[r2SCAN+rVV10] LaZnSi [P6̄m2], +3% biaxial strain in the (0001) plane: density of states within about 0.2 eV of the Fermi level = 0.626 states/eV per atom, mean Fermi velocity = 3.641 10⁵ m/s, energy relative to the unstrained cell = 23.82 meV/atom, mean in-plane stress, positive in tension = 5.328 GPa
[r2SCAN+SOC] Ta₂NbWRu₂ [Cmmm], +1.5% uniaxial strain along [001]: density of states within about 0.2 eV of the Fermi level = 0.619 states/eV per atom
[rVV10] PtSeTe [P-3m1], -1.5% uniaxial strain along [1-100]: density of states within about 0.2 eV of the Fermi level = 0.417 states/eV per atom, energy relative to the unstrained cell = 1.681 meV/atom, uniaxial stress, positive in tension = -1.524 GPa
[rSCAN] Ti₆Si₂As [P6̄2m]: density of states within about 0.2 eV of the Fermi level = 0.382 states/eV per atom
[GFN1-xTB (tight binding)] TiWS₂Se₂ [Cm] (remark: doubtful: it relaxed to a cell whose proportions differ from the given one's by over 8%): density of states within about 0.2 eV of the Fermi level = 0.579 states/eV per atom, shear modulus (Hill average) = 24.57 GPa, Young's modulus (Hill average) = 63.25 GPa, Poisson's ratio (Hill average) = 0.287
[HSE06] Mo₃Sn [P4/mmm], on the lattice of Ta3Sn: density of states within about 0.2 eV of the Fermi level = 0.761 states/eV per atom, mean Fermi velocity = 4.148 10⁵ m/s
[r2SCAN] cubic lanthanum dihydride, +1% biaxial strain in the (110) plane: density of states within about 0.2 eV of the Fermi level = 0.309 states/eV per atom, mean Fermi velocity = 5.277 10⁵ m/s, Drude plasma energy (mean over directions) = 3.930 eV, resistivity times mean free path, ρλ (mean over directions) = 17.54 10⁻¹⁶ Ω m², energy relative to the unstrained cell = 1.322 meV/atom, mean in-plane stress, positive in tension = 1.362 GPa; vs experiment: LaH2 (Fm-3m): plasma energy 3.88 eV (film, ellipsometry)
[rSCAN] PtNiSi₂ [Pmn2₁]: density of states within about 0.2 eV of the Fermi level = 0.273 states/eV per atom